{"formula": "HfBeB", "sg": "I41md", "xc": "isotropic Eliashberg theory in PBEsol", "isotropic Eliashberg T_c [K]": 1.1}
{"formula": "CoCuSi4", "sg": "R-3m", "xc": "isotropic Eliashberg theory in PBEsol", "isotropic Eliashberg T_c [K]": 0.4}
{"formula": "LaRu2P2", "sg": "I4/mmm", "xc": "isotropic Eliashberg theory in PBEsol", "isotropic Eliashberg T_c [K]": 2.9, "experimental value": "superconducting temperature 4.4 K (single crystal, onset, electrical resistivity)"}
{"formula": "Ta4GaC3", "sg": "R-3m", "xc": "isotropic Eliashberg theory in PBEsol", "isotropic Eliashberg T_c [K]": 3.8}
{"formula": "CoTe2", "sg": "Pnnm", "xc": "isotropic Eliashberg theory in PBEsol", "isotropic Eliashberg T_c [K]": 0.2}
{"formula": "Zr6IrBi2", "sg": "P-62m", "xc": "isotropic Eliashberg theory in PBEsol", "isotropic Eliashberg T_c [K]": 0.5}
{"formula": "TiNb8Ga", "sg": "R3m", "xc": "isotropic Eliashberg theory in r²SCAN", "isotropic Eliashberg T_c [K]": 10.5}
{"formula": "Nb4CuSi", "sg": "P4/mcc", "xc": "isotropic Eliashberg theory in r²SCAN", "isotropic Eliashberg T_c [K]": 3.9}
{"formula": "ScMg6", "sg": "R-3m", "xc": "isotropic Eliashberg theory in PBEsol", "isotropic Eliashberg T_c [K]": 0.0}
{"formula": "AcH2", "sg": "Fm-3m", "xc": "isotropic Eliashberg theory in PBEsol", "isotropic Eliashberg T_c [K]": 0.0}
{"formula": "HfAs", "sg": "Fm-3m", "xc": "isotropic Eliashberg theory in PBEsol", "isotropic Eliashberg T_c [K]": 5.1}
{"formula": "RaPd2As2", "sg": "P4/mmm", "xc": "isotropic Eliashberg theory in PBEsol", "isotropic Eliashberg T_c [K]": 0.2}
{"formula": "CrB-type WB", "xc": "isotropic Eliashberg theory in PBEsol", "isotropic Eliashberg T_c [K]": 5.4, "experimental value": "superconducting temperature 2.8 K (by magnetic measurements)"}
{"formula": "Y2Ru2In", "sg": "P4/mbm", "xc": "isotropic Eliashberg theory in PBEsol", "isotropic Eliashberg T_c [K]": 3.5}
{"formula": "NaPd3H2", "sg": "Cmmm", "xc": "isotropic Eliashberg theory in PBEsol", "isotropic Eliashberg T_c [K]": 2.5}
{"formula": "ZrTa3C4", "sg": "P4/mmm", "xc": "isotropic Eliashberg theory in PBEsol", "isotropic Eliashberg T_c [K]": 7.2}
{"formula": "Zr2CSe MAX phase", "sg": "P63/mmc", "xc": "isotropic Eliashberg theory in PBEsol", "isotropic Eliashberg T_c [K]": 0.0}
{"formula": "antiperovskite La3SnC", "xc": "isotropic Eliashberg theory in r²SCAN", "isotropic Eliashberg T_c [K]": 4.4}
{"formula": "La2AcIn", "sg": "P4/mmm", "xc": "isotropic Eliashberg theory in PBEsol", "isotropic Eliashberg T_c [K]": 8.4}
{"formula": "BaAuSn3", "sg": "P4/nmm", "xc": "isotropic Eliashberg theory in PBEsol", "isotropic Eliashberg T_c [K]": 0.1}
{"formula": "Zr2CS MAX phase", "xc": "isotropic Eliashberg theory in PBEsol", "isotropic Eliashberg T_c [K]": 0.0}
{"formula": "epsilon-HfH2", "sg": "I4/mmm", "xc": "isotropic Eliashberg theory in PBEsol", "isotropic Eliashberg T_c [K]": 0.0}
{"formula": "BaCu2Ga", "sg": "P63/mmc", "xc": "isotropic Eliashberg theory in PBEsol", "isotropic Eliashberg T_c [K]": 1.5}
{"formula": "BaPtSi3", "sg": "I4mm", "xc": "isotropic Eliashberg theory in r²SCAN", "isotropic Eliashberg T_c [K]": 2.2, "experimental value": "superconducting temperature 2.25 K (on a polycrystal)"}